## Cd1 Hg1 Se1 Te1 (#160), (11-20) slab, t_film = 4.5 Å
MACE-MPA-0 (machine-learned potential) results
γ_surf: 0.10 J/m²

## Ga1 In2 Se1 Te2 (#156), Cd_Ga center, 1 of 4 replaced
PBEsol results
lattice constant a: 4.204 Å
lattice constant c: 10.32 Å
mean dopant-site bond length (CN = 6): 2.932 Å
change in average atomic volume: 0.522 %

## GeSb2Te4 (R-3m), Bi substituting for Sb, 1 in 8
PET-OMAD-S (machine-learned potential) results
energy of substitution: -0.04 eV

## Ge1 S2 (#137)
PBE+D3(BJ) results
lattice constant a: 3.486 Å
lattice constant c: 10.85 Å
crystallographic density Dx: 3.446 g/cm^3
mean distance to the closest neighbouring atom: 2.251 Å
mean separation ⟨d⟩ between germanium and its 4 closest neighbors: 2.251 Å
experiment: a = 3.469, c = 10.975 Å (powder, Rietveld refinement); Ge1 S2 (phase not stated): density 2.942 g/cm³

## Cd2 S3 Se1 Zn2 (#156), V_S^{0} center (next to 4 Cd), 32-atom supercell, referenced to the pure elements
r²SCAN+D3(BJ)-ATM results
remark: doubtful: it includes the strain energy of another functional's geometry
defect formation energy: 3.19 eV

## Nb3 Ru4 Ta1, thin (010)-oriented layer, ca. 12 Å thick, in the ordered crystal's own setting
rev-vdW-DF2 results
density of states within about 0.2 eV of the Fermi energy: 0.943 states/eV per atom

## Na1 O3 Ta1 (#148)
BLYP results
remark: doubtful
hole conductivity effective mass (directional harmonic mean): 2.442 m_0

## Zn5S2Se2Te (Imm2), (100) surface, 4.0 Å film
PBEsol results
EA: 3.33 eV

## In1 Tl1 (#166), Cd_Tl center, 1 of 16 replaced
PBE results
lattice constant a: 3.452 Å
lattice constant c: 17.02 Å
mean dopant-site bond length (CN = 12): 3.419 Å
change in average atomic volume: -0.941 %

## B3 AlP, (110) slab, t_film = 11.6 Å
PBE results
remark: doubtful: it includes the strain energy of another functional's geometry
γ_surf: 0.90 J/m²

## L12 Ni3In, (111) slab, t_film = 6.5 Å
PBE results
mean distance to the closest neighbouring atom: 2.551 Å
film thickness (nucleus to nucleus): 4.789 Å
minimum distance between any two atoms: 2.518 Å

## Nb1 Ta1 W2 (#10)
LAK results
remark: doubtful: it includes the strain energy of another functional's geometry
formation energy: 0.04 eV atom⁻¹